RuGe (space group Pm-3m); MACE-MPA-0 (machine-learned potential); bulk modulus: 253 GPa
tetragonal Fe9 Ge4 Sr1 (space group I4/mcm, No. 140); DFT-PBE; largest spin moment on one atom: 2.150 μB
3C-silicon carbide; PET-MAD-S 1.6 (machine-learned potential) (remark: doubtful: it includes the strain energy of another functional's geometry); formation energy: -0.34 eV/atom [expt.: formation enthalpy -65.3 kJ/mol (cubic, beta, 298.15 K)]
monoclinic La1 O6 Pb2 Ta1 (space group C2/m, No. 12); DFT-PBEsol; lattice constant a: 10.04 Å; lattice constant b: 5.892 Å; lattice constant c: 6.188 Å; density: 9.036 g/cm³; mean distance to the nearest neighbour: 2.128 Å; β of the conventional cell: 123.5 °
orthorhombic ordered Sn₀.₂Si₀.₈C (space group Imm2, No. 44), +1% (001) biaxial strain; DFT-PBEsol; longest distance from Sn to its first shell of neighbours: 2.161 Å; strain normal to the (001) plane: -0.764 %
B1 silver monofluoride, -0.5% (110) biaxial strain; AM05; mean Fermi velocity: 2.105 10⁵ m/s; energy relative to the unstrained cell: -0.122 meV/atom; mean in-plane stress, positive in tension: 0.142 GPa
L12 TiPd3 (space group Pm-3m); MACE-MPA-0 (machine-learned potential); shear modulus (Hill average): 96.34 GPa; Young's modulus (Hill average): 247.9 GPa; elastic constant C11: 296.1 GPa; elastic constant C12: 142.5 GPa; elastic constant C44: 112.1 GPa; Poisson's ratio (Hill average): 0.287
monoclinic Al1 B3 N3 P1 (space group Cm, No. 8); vdW-DF-C09; volume: 10.8 Å³/atom
cubic ordered Sn₀.₇₅Si₀.₂₅C (space group P-43m, No. 215); DFT-HSE06; computed band gap: 2.40 eV
zincblende Sn₀.₅Ge₀.₅, -1% (110) biaxial strain; DFT-PBE; density: 5.351 g/cm³; mean distance to the nearest neighbour: 2.677 Å; shortest distance from Ge to its first shell of neighbours: 2.677 Å; longest distance from Ge to its first shell of neighbours: 2.687 Å; strain normal to the (110) plane: 0.641 %
rhombohedral ordered Sc₀.₅In₀.₅N (space group R-3m, No. 166); WC; elastic constant C33: 355.0 GPa; elastic constant C44: 84.25 GPa
trigonal Au1 Co1 Sn2 (space group P-3m1, No. 164), keeping the CoCuSn₂ lattice; DFT-PBEsol; density of states within about 0.2 eV of the Fermi level: 0.480 states/eV per atom; mean Fermi velocity: 6.945 10⁵ m/s
tetragonal Au1 Cs2 F4 (space group I4/mmm, No. 139), +2.4% (001) biaxial strain; DFT-PBEsol; density of states within about 0.2 eV of the Fermi level: 0.318 states/eV per atom; energy relative to the unstrained cell: 2.539 meV/atom; mean in-plane stress, positive in tension: 1.161 GPa
Sn2AsBr (space group Amm2), at 0.5 GPa; DFT (LDA) (remark: doubtful); density of states within about 0.2 eV of the Fermi level: 0.200 states/eV per atom
orthorhombic O4 Ti1 V1 (space group Pnc2, No. 30); DFT (LDA); magnetic moment: 0.17 μB/atom
cubic cobalt aluminum oxide (CoAl₂O₄) (space group Fd-3m, No. 227), -1.2% [110] uniaxial strain; DFT (LDA); magnetic moment: 0.00 μB/atom
tetragonal cadmium(II) oxide (CdO) (space group P4₂/mnm, No. 136); PET-MAD-S 1.6 (machine-learned potential) (remark: without LO-TO splitting); highest zone-center phonon: 499 cm-1 [expt.: CdO (rocksalt, Fm-3m): highest zone-centre phonon 262 cm⁻¹ (infrared measurements)]
InSbNP (space group P3m1); PBE+D3(BJ); lattice constant a: 3.623 Å; lattice constant c: 7.932 Å; density: 5.185 g/cm³; mean distance to the nearest neighbour: 2.338 Å; shortest distance from P to its first shell of neighbours: 2.563 Å; longest distance from P to its first shell of neighbours: 2.563 Å
tetragonal ordered Sr₀.₅Ca₀.₅TiO₃ (space group I-42m, No. 121); r2SCAN+D3(BJ)-ATM (remark: doubtful); electron effective mass: 0.85 m_e
orthorhombic Fe2 Ni5 Pt1 (space group Pmmm, No. 47); DFT-PBE; magnetic moment: 1.21 μB/atom
tetragonal Mg1 S2 Sn1 (space group P4mm, No. 99); rev-vdW-DF2; formation energy: -0.80 eV/atom
trigonal As1 Ca2 Cl1 (space group P3m1, No. 156), +3% (0001) biaxial strain; PBE+D3; energy relative to the unstrained cell: 11.02 meV/atom; mean in-plane stress, positive in tension: 1.899 GPa
ullmannite nickel antimony sulfide, +1.6% (001) biaxial strain; DFT-PBEsol; density: 6.865 g/cm³; mean distance to the nearest neighbour: 2.395 Å; shortest distance from S to its first shell of neighbours: 2.324 Å; longest distance from S to its first shell of neighbours: 2.564 Å; strain normal to the (001) plane: -0.963 % [expt.: unstrained NiSbS (ullmannite, P213): density 6.65 g/cm³ (specific gravity of mineral)]
orthorhombic ordered Ga₀.₅Al₀.₅P₀.₇₅As₀.₂₅ (space group Amm2, No. 38), -1.2% [010] uniaxial strain; DFT (LDA); energy relative to the unstrained cell: 1.236 meV/atom; uniaxial stress, positive in tension: -1.626 GPa
monoclinic ordered Mg₀.₇₅Zn₀.₂₅O (space group C2/m, No. 12), +1.5% biaxial strain in (001), no Poisson relaxation; PET-OMat-S (machine-learned potential) (remark: without LO-TO splitting); highest zone-center phonon: 519 cm-1
tetragonal ordered Sn₀.₅Ge₀.₂₅Si₀.₂₅ (space group P-4m2, No. 115), under 3 GPa; GFN1-xTB (tight binding); lowest optical phonon at the zone centre (negative if imaginary): -34.58 cm⁻¹
α-Sn (space group Fd-3m); DFT-r2SCAN; bulk modulus: 44 GPa [expt.: bulk modulus 43 GPa (diamond cubic (alpha))]
orthorhombic Nb1 Ti5 (space group Pmm2, No. 25); DFT-PBE; density of states within about 0.2 eV of the Fermi level: 1.186 states/eV per atom
PdSi (space group F-43m); DFT-PBE (remark: doubtful: it includes the strain energy of another functional's geometry); formation energy: -0.03 eV/atom [expt.: PdSi (Pnma): formation enthalpy -57.8 kJ/mol]
rhombohedral scandium(III) oxide (Sc₂O₃) (space group R-3c, No. 167), [1-100] axis strained by -3%, remaining dimensions unchanged; PET-OMat-S (machine-learned potential); energy relative to the unstrained cell: 10.48 meV/atom; uniaxial stress, positive in tension: -9.554 GPa
orthorhombic ordered Si₀.₅Ge₀.₅O₂ (space group Pmn2₁, No. 31); MS2; hole mass (harmonic mean over directions): 1.328 m_e
HfNb3 (space group P-6m2); DFT-PBEsol; density: 10.13 g/cm³; mean distance to the nearest neighbour: 2.904 Å; lattice constant a: 2.904 Å; lattice constant c: 10.26 Å; mean distance from the Nb site to its 12 nearest neighbours: 2.980 Å